Calculated properties

formula & symmetry & system & method & remark & result & expt. \\
\hline
CsCl-type IrGa & Pm-3m & - & r2SCAN & - & lattice constant a 3.029 Å; density 15.65 g/cc; mean NN distance 2.623 Å & a = 3.004 Å (diffraction) \\
ZrTiSi4 & Amm2 & - & PBEsol & - & lattice constant a 3.608 Å; cell length b 3.594 Å; lattice constant c 14.01 Å; density 4.596 g/cc; mean NN distance 2.528 Å & - \\
ScMn4O8 & P63mc & - & PBE+U & - & lattice constant a 5.999 Å; lattice constant c 9.514 Å & - \\
ordered Ta$_{0.5}$Nb$_{0.5}$P & Imm2 & -1.6% biaxial strain parallel to (001) & PBE & - & lattice constant a 3.278 Å; cell length b 3.293 Å; lattice constant c 11.62 Å; density 8.892 g/cc; mean NN distance 2.522 Å; shortest P–X distance (X in the first shell) 2.521 Å & - \\
natrite (disodium carbonate) & - & +2% biaxial strain parallel to (010) & r2SCAN & - & lattice constant a 8.973 Å; cell length b 5.222 Å; lattice constant c 6.045 Å; density 2.554 g/cc; mean NN distance 1.673 Å; shortest Na–X distance (X in the first shell) 2.289 Å & Na2CO3 (C2/m): a = 8.905, b = 5.237, c = 6.045 Å (on the paper's own axes); unstrained Na2CO3 (monoclinic, C2/m): density = 2.532 g/cm³ \\
Sb2Te3 & R-3m & +2% biaxial strain in the (0001) plane & PBE+D3(BJ) & - & lattice constant a 4.360 Å; lattice constant c 29.18 Å; density 6.496 g/cc; mean NN distance 3.054 Å; shortest Sb–X distance (X in the first shell) 3.026 Å; longest center-to-vertex distance in the Sb coordination polyhedron 3.168 Å & unstrained Sb2Te3 (R-3m): density = 6.488 g/cm³; unstrained Sb2Te3 (tetradymite, R-3m): a = 4.25, c = 30.3 Å (298 K) \\
BiSb3Se2Te4 & Cm & +0.8% biaxial strain in the (001) plane & PBEsol & - & lattice constant a 20.24 Å; cell length b 4.240 Å; lattice constant c 7.234 Å; density 6.692 g/cc; mean NN distance 2.953 Å; shortest Se–X distance (X in the first shell) 2.821 Å & - \\
TaWSe$_{2}$Te$_{2}$ & P3m1 & +1% biaxial strain parallel to (0001) & rev-vdW-DF2 & - & lattice constant a 3.522 Å; lattice constant c 13.48 Å; density 8.917 g/cc; mean NN distance 2.651 Å; shortest W–X distance (X in the first shell) 2.582 Å; longest center-to-vertex distance in the W coordination polyhedron 2.745 Å & - \\
demicheleite-(Br) (bismuth thiobromide) & - & +1.2% [001] uniaxial strain & PBE+D3(BJ) & - & lattice constant a 8.125 Å; cell length b 4.041 Å; lattice constant c 9.834 Å; density 6.602 g/cc; mean NN distance 2.770 Å; shortest Br–X distance (X in the first shell) 3.048 Å & BiSBr (Pnma): a = 8.155, b = 4.064, c = 9.86 Å (powder X-ray diffraction, on the paper's own axes); unstrained BiSBr (Pnma): density = 6.83 g/cm³ (298 K, X-ray) \\
ordered Ta$_{0.5}$Nb$_{0.5}$N & Pmmn & at 5 gigapascals & PBE & - & lattice constant a 3.081 Å; cell length b 4.345 Å; lattice constant c 6.359 Å; density 11.78 g/cc; mean NN distance 2.188 Å; shortest Nb–X distance (X in the first shell) 2.189 Å & - \\
YRe$_{2}$SiC & Cmcm & +1% biaxial strain parallel to (001) & PBE & - & lattice constant a 3.986 Å; cell length b 11.01 Å; lattice constant c 7.209 Å; density 10.53 g/cc; mean NN distance 2.211 Å; shortest Re–X distance (X in the first shell) 1.950 Å & - \\
CaCd2As2 & P-3m1 & +1.5% biaxial strain in the (0001) plane & PBE & - & lattice constant a 4.519 Å; lattice constant c 7.154 Å; density 5.445 g/cc; mean NN distance 2.835 Å; shortest Ca–X distance (X in the first shell) 3.104 Å; longest center-to-vertex distance in the Ca coordination polyhedron 3.104 Å & unstrained CaCd2As2 (CaAl2Si2 type, P-3m1): density = 5.74 g/cm³ (X-ray density, X-ray diffraction); unstrained CaCd2As2 (P-3m1): a = 4.391, c = 7.184 Å (diffraction) \\
RuCu$_{2}$Al$_{6}$ & I4/mmm & - & r2SCAN & - & lattice constant a 4.064 Å; lattice constant c 17.57 Å; density 4.465 g/cc; mean NN distance 2.492 Å; shortest Al–X distance (X in the first shell) 2.473 Å; longest center-to-vertex distance in the Al coordination polyhedron 2.534 Å & - \\
ordered Sn$_{0.2}$Ge$_{0.2}$Si$_{0.6}$ & R3m & +2% biaxial strain parallel to (0001) & PBEsol & - & lattice constant a 4.109 Å; lattice constant c 49.06 Å; density 3.828 g/cc; mean NN distance 2.427 Å; shortest Sn–X distance (X in the first shell) 2.550 Å; longest center-to-vertex distance in the Sn coordination polyhedron 2.645 Å & - \\
Zr$_{2}$TiSiO$_{8}$ & I$\bar{4}$m2 & - & PBE & - & lattice constant a 6.769 Å; lattice constant c 6.225 Å; density 4.498 g/cc; mean NN distance 1.797 Å; shortest O–X distance (X in the first shell) 1.650 Å; longest center-to-vertex distance in the O coordination polyhedron 1.802 Å & - \\
PtNiTe$_{2}$ & R3m & - & PBEsol & - & lattice constant a 3.868 Å; lattice constant c 19.18 Å; density 10.20 g/cc; mean NN distance 2.529 Å; shortest Pt–X distance (X in the first shell) 2.576 Å; longest center-to-vertex distance in the Pt coordination polyhedron 2.601 Å & - \\
MgZr$_{2}$O$_{5}$ & Cmcm & at 5 gigapascals & PBEsol & - & lattice constant a 3.930 Å; cell length b 10.26 Å; lattice constant c 10.29 Å; density 4.591 g/cc; mean NN distance 2.008 Å; avg. NN distance at the Zr site (6 neighbors) 2.087 Å & - \\
ordered W$_{0.25}$Mo$_{0.75}$S$_{2}$ & Imm2 & -0.5% biaxial strain parallel to (010) & PBE+D3(BJ) & - & lattice constant a 3.134 Å; cell length b 24.21 Å; lattice constant c 5.429 Å; density 5.872 g/cc; mean NN distance 2.397 Å; shortest S–X distance (X in the first shell) 2.396 Å & - \\
Ti$_{2}$InC & P6$_{3}$/mmc & at 6 gigapascals & PBEsol & - & lattice constant a 3.070 Å; lattice constant c 13.82 Å; density 6.552 g/cc; mean NN distance 2.302 Å; shortest Ti–X distance (X in the first shell) 2.088 Å; longest center-to-vertex distance in the Ti coordination polyhedron 2.088 Å & Ti2InC (211 MAX phase, hexagonal, P63/mmc) at ambient pressure: a = 3.133, c = 14.1 Å (powder, 300 K, synchrotron XRD); Ti2InC (P63/mmc) at ambient pressure: density = 6.2 g/cm³ (theoretical density from lattice parameters) \\
manganous oxide & I$\bar{4}$m2 & -1.5% biaxial strain parallel to (001) & LDA & - & lattice constant a 3.221 Å; lattice constant c 4.329 Å; density 5.246 g/cc; mean NN distance 1.940 Å; shortest O–X distance (X in the first shell) 1.940 Å; longest center-to-vertex distance in the O coordination polyhedron 1.940 Å & unstrained MnO (manganosite, periclase group, Fm-3m): density = 5.365 g/cm³ \\
LiVAsO5 & Pnma & -0.75% uniaxial strain along [100] & PBE & - & lattice constant a 7.631 Å; cell length b 6.539 Å; lattice constant c 7.579 Å; density 3.738 g/cc; mean NN distance 1.743 Å; shortest Li–X distance (X in the first shell) 2.046 Å & LiVAsO5 (Pnma): a = 7.592, b = 6.471, c = 7.422 Å (diffraction, on the paper's own axes) \\
silver copper selenide & Cmcm & at 5 gigapascals & PBEsol & doubtful & lattice constant a 4.085 Å; cell length b 7.060 Å; lattice constant c 7.105 Å; density 8.116 g/cc; mean NN distance 2.422 Å; shortest Cu–X distance (X in the first shell) 2.345 Å & AgCuSe (tetragonal, P4/nmm) at ambient pressure: density = 7.91 g/cm³ \\
K3Na3Cu6As4 & Cm & - & PBEsol & - & lattice constant a 13.80 Å; cell length b 5.452 Å; lattice constant c 9.435 Å; density 4.167 g/cc; mean NN distance 2.676 Å; conventional unit cell angle β 103.2 ° & - \\
TiSi$_{2}$O$_{6}$ & C2 & - & PBEsol & - & lattice constant a 9.401 Å; cell length b 4.943 Å; lattice constant c 5.670 Å; density 2.522 g/cc; mean NN distance 1.654 Å; conventional unit cell angle β 91.39 ° & - \\
AuCu$_{3}$Sn$_{4}$ & P2/m & +1.5% [100] uniaxial strain & PBEsol & - & lattice constant a 5.213 Å; cell length b 4.191 Å; lattice constant c 7.149 Å; density 9.170 g/cc; mean NN distance 2.635 Å; shortest Au–X distance (X in the first shell) 2.606 Å & - \\
C54-titanium disilicide & - & - & PBEsol & - & lattice constant a 4.768 Å; cell length b 8.192 Å; lattice constant c 8.508 Å; density 4.159 g/cc; mean NN distance 2.526 Å; shortest Ti–X distance (X in the first shell) 2.539 Å & a = 4.8, b = 8.268, c = 8.552 Å (diffraction, on the paper's own axes), density = 4.12 g/cm³ (X-ray density) \\
Ba2AgAuBi2 & P-6m2 & - & LDA & - & lattice constant a 4.852 Å; lattice constant c 9.026 Å; density 9.000 g/cc; mean NN distance 3.063 Å; shortest Ag–X distance (X in the first shell) 2.802 Å; longest center-to-vertex distance in the Ag coordination polyhedron 2.802 Å & - \\
IrPtNi$_{2}$Si$_{4}$ & Pm & -0.5% [001] uniaxial strain & r2SCAN & - & lattice constant a 5.291 Å; cell length b 3.489 Å; lattice constant c 5.805 Å; density 9.561 g/cc; mean NN distance 2.347 Å; shortest Ir–X distance (X in the first shell) 2.322 Å & - \\
NbW$_{2}$Mo$_{3}$ & Cmm2 & -1.5% biaxial strain parallel to (010) & r2SCAN & - & lattice constant a 3.129 Å; cell length b 4.561 Å; lattice constant c 13.31 Å; density 13.09 g/cc; mean NN distance 2.696 Å; shortest Mo–X distance (X in the first shell) 2.667 Å & - \\
ilmenite cadmium metastannate & R$\bar{3}$ & - & LDA & - & lattice constant a 5.450 Å; lattice constant c 14.79 Å; density 7.311 g/cc; mean NN distance 2.077 Å; shortest Sn–X distance (X in the first shell) 2.045 Å; longest center-to-vertex distance in the Sn coordination polyhedron 2.108 Å & a = 5.453, c = 14.96 Å; CdSnO3 (perovskite type, Pnma): density = 7.615 g/cm³ (X-ray cell volume) \\
lanthanum lutetium oxide & P2$_{1}$/m & +1.2% biaxial strain parallel to (100) & PBEsol & - & lattice constant a 5.721 Å; cell length b 3.773 Å; lattice constant c 6.645 Å; density 8.379 g/cc; mean NN distance 2.250 Å; shortest O–X distance (X in the first shell) 2.195 Å & - \\
LaLi$_{2}$In & Fm$\bar{3}$m & - & PBEsol & - & lattice constant a 7.029 Å; density 5.118 g/cc; mean NN distance 3.044 Å; shortest In–X distance (X in the first shell) 3.044 Å; longest center-to-vertex distance in the In coordination polyhedron 3.044 Å & - \\